Simulation summary

SC16 gallium(III) arsenide [Pa-3, No. 205], +3% axial strain along [001] at fixed cross-section
functional: Tersoff (force field)
remark: without LO-TO splitting
top zone-centre optical mode: 378 cm-1
lab value: unstrained GaAs (F-43m): highest zone-centre phonon = 268.2 cm⁻¹ (far-infrared ellipsometry)

tetragonal WPt3Zn2 [P4/mmm, No. 123]
functional: HSE06
remark: without LO-TO splitting
top zone-centre optical mode: 206 cm-1